First-principles data

YScIn2Al2N6 (P3m1), neutral N-site vacancy (site 2 of 6), simulation box of 36 atoms / PBEsol / mean outward relaxation of the nearest neighbours around the defect: 0.076 Å / maximum host-atom displacement: 0.195 Å
zinc-blende magnesium selenide, (110)-oriented surface, thickness t = 10.5 Å / HSE06@PBE / calculated Eg: 3.66 eV [experiment: bulk MgSe (zinc blende, F-43m): band gap 4.05 eV (300 K)]
W2Mo5 (R-3m) / PET-MAD-S 1.6 (machine-learned potential) / V/N: 15.9 Å3/atom
germanium-I / PBE / V/N: 24.0 Å3/atom [experiment: volume 22.64 Å³/atom (298 K, diffraction)]
1T-hafnium ditelluride, Lu-on-Hf substitution, 11.1% Lu doping / rev-vdW-DF2 / density of electronic states g(E) within roughly 0.4 eV on either side of the Fermi level: 0.194 states/eV per atom
ZrHf3O8 (Pmm2) / LDA / ρ: 5.181 g/cm³ / mean NN distance: 1.965 Å / cell parameter a: 3.948 Å / b-axis lattice constant: 6.403 Å / unit cell dimension c: 9.569 Å / average distance d_avg from Hf to the 5 nearest atoms: 2.004 Å
BaPbSO6 (F-43m) / r2SCAN / density of electronic states g(E) within roughly 0.2 eV on either side of the Fermi level: 1.319 states/eV per atom
MgHg2, (001) slab, approximately 14 Å thick, indexed in the ordered unit cell, with Pb on the outermost Hg sites / r2SCAN / electron work function: 3.68 eV
Sn3GeSi2 (Imm2) / PET-OMAD-S (machine-learned potential) (remark: without LO-TO splitting) / highest optical phonon frequency at Γ: 336 1/cm
WMoC2 (Pmm2) / r2SCAN+SOC / density of electronic states g(E) within roughly 0.4 eV on either side of the Fermi level: 0.171 states/eV per atom
ZnCoBr4, nanosheet / r2SCAN (remark: doubtful: the cell and its end members may not have kept one structure) / enthalpy of mixing from the two-dimensional end members CoBr2 and ZnBr2 of the same structure type: 0.334 meV atom⁻¹
GaAlNP (P3m1), (11-20)-oriented surface, thickness t = 3.5 Å / LDA / ionization potential: 5.84 eV
Ge3SSeTe (Cm), (010)-oriented surface, thickness t = 6.0 Å / PBE / surface energy σ: 0.27 J/m2
SrCu2Sb2 (P4/nmm), (100)-oriented surface, thickness t = 6.8 Å / CHGNet 0.3.0 (machine-learned potential) / surface energy σ: 0.34 J/m2
FeNiB2 (Pmn2_1), (100)-oriented surface, thickness t = 9.2 Å / PBE (remark: doubtful) / mean NN distance: 1.939 Å / slab thickness d between the centres of the outermost atoms: 7.725 Å / min. internuclear distance: 1.790 Å
B2 rubidium chloride, (110)-oriented surface, thickness t = 16.5 Å / PBEsol+D3 / E_vac − E_CBM: 0.40 eV [experiment: RbCl (Fm-3m): electron affinity 0.5 eV (film, photoelectric yield with synchrotron radiation)]